Simulation summary

Compound & Symmetry & System & Functional & Remark & Result & lab value \\
\hline
3R-WS2 & R3m & sheet, 4 layers & HSE06@PBE & doubtful & IP 5.09 eV & WS2 (R3m): ionisation energy 5.74 eV (film, 1 layer) \\
Rb4GeS4 & P-43m & - & HSE06@PBE & - & calculated maximum gap around the Fermi energy 3.373 eV; calculated energy separation between the highest filled and lowest empty states 3.373 eV & - \\
ordered Sn$_{0.5}$Si$_{0.5}$O$_{2}$ & P321 & - & PBE & - & calculated VBM–CBM gap 2.14 eV & - \\
Ti2CSn MAX phase & P63/mmc & B substituting for C, under +1.6% of biaxial strain in the (0001) plane (on the ordered crystal's own axes), 12.5% B & PBEsol & - & electronic DOS in a window of about ±0.4 eV centered on the Fermi energy 0.465 states/eV per atom & - \\
AgP$_{2}$BiSe$_{6}$ & R$\bar{3}$ & freestanding sheet, 1 layer thick & PBE+D3(BJ) & - & cleaving energy 0.36 J m-2 & - \\
MnS & R$\bar{3}$m & neutral Mn vacancy, 28 atoms per supercell & r²SCAN+rVV10 & doubtful: the moment doesn't fit the electron count, so bands are partly filled on this k-mesh & net spin magnetization integrated over the cell 3.8 μ_B; highest spin magnetic moment among all atomic sites 4.236 μ_B & - \\
MgCuAl$_{2}$ & - & (001) slab, ca. 11 Å thick & r²SCAN+D4 & doubtful & electronic DOS in a window of about ±0.2 eV centered on the Fermi energy 0.424 states/eV per atom & - \\
ScF$_{3}$ & Pm$\bar{3}$m & - & LDA & doubtful & hole effective mass m$_{h}$* harmonically averaged over directions 3.389 mₑ & - \\
orthorhombic Sb$_{2}$Se$_{3}$ & Pnma & freestanding sheet, 1 layer thick & r²SCAN+D4 & - & IP 5.37 eV & Sb2Se3 (orthorhombic, Pbnm setting, Pnma): ionisation energy 5.13 eV ((100) face, XPS valence band edge and secondary electron cut-off) \\
Pb$_{3}$Sn$_{2}$S$_{4}$Se & Cm & neutral Pb vacancy (site 3 of 3), 30 atoms per supercell & PBE & - & average outward displacement of the defect's nearest neighbors 0.166 Å; maximum atomic displacement in the host lattice 0.262 Å & - \\
hcp Gd & - & - & WC & doubtful & electronic DOS in a window of about ±0.2 eV centered on the Fermi energy 2.072 states/eV per atom; spin polarization near E$_{F}$ -37.42 % & - \\
wurtzite AlN (11$\bar{2}$0) & P6$_{3}$mc & 7.8 Å thick & PBEsol & - & CBM depth below vacuum 2.98 eV & AlN (P63mc): electron affinity 1.9 eV \\
P & - & Sb on a lattice site in a sheet, 1 out of 32 & LDA & - & calculated maximum gap around the Fermi energy 1.593 eV; calculated energy separation between the highest filled and lowest empty states 1.593 eV & - \\
ordered Ta$_{0.5}$Nb$_{0.5}$Co$_{2}$ & F$\bar{4}$3m & W at the Nb position, 1 out of 4 & PBEsol & - & unit cell dimension a 6.626 Å; mean dopant–neighbour distance over the 16 closest atoms 2.758 Å; ΔV$_{atom}$/V$_{atom}$ -0.567 % & - \\
BaSrF2I2 & R-3m & - & PBEsol & - & formation energy from the elements -2.67 eV per atom & - \\
ScNbB2 & Pmn21 & (100) surface, 7.9 Å film & PBE & - & electron work function 3.51 eV & - \\
Be$_{2}$Ir$_{4}$GaAl & R$\bar{3}$m & neutral Ir vacancy (next to 1 Al, 4 Be and 3 Ga), 32 atoms per supercell & r2SCAN & - & average outward displacement of the defect's nearest neighbors -0.026 Å; maximum atomic displacement in the host lattice 0.135 Å & - \\
TaWSSe$_{3}$ & P3m1 & neutral O in an interstitial position, 24 atoms per supercell & rVV10 & doubtful: the average over energy may be far from the value at the Fermi level itself, and can even change the other way & electronic DOS in a window of about ±0.4 eV centered on the Fermi energy 0.239 states/eV per atom & - \\
Mg$_{5}$CdO$_{6}$ (100) & C2/m & 9.2 Å thick & PBE & - & CBM depth below vacuum 3.44 eV & - \\
BaSrZn2O2S2 & Amm2 & (010) surface, 9.6 Å film & r2SCAN & - & surface energy σ 0.82 J m-2 & - \\
tetragonal Pb$_{3}$O$_{4}$ & - & Ga at the Pb position (6-fold site), 1 out of 12 & vdW-DF-C09 & - & calculated maximum gap around the Fermi energy 1.037 eV; calculated energy separation between the highest filled and lowest empty states 0.000 eV & undoped Pb3O4 (red lead, P42/mbc): band gap 2.14 eV \\
corundum-type Rh$_{2}$O$_{3}$ & - & neutral O vacancy, 40 atoms per supercell & HSEsol & - & calculated maximum gap around the Fermi energy 1.467 eV; calculated energy separation between the highest filled and lowest empty states 1.467 eV & undoped Rh2O3 (corundum, R-3c): optical gap 1.22 eV (298 K, indirect, reflectance) \\
IrCoAl$_{2}$ (110) & Fm$\bar{3}$m & 8.3 Å thick & PBEsol & - & electron work function 5.02 eV & - \\
TiSi$_{2}$ & C2/c & As at the Si position (12-fold site), 1 out of 20 & PBEsol & - & substitution energy 0.59 eV & - \\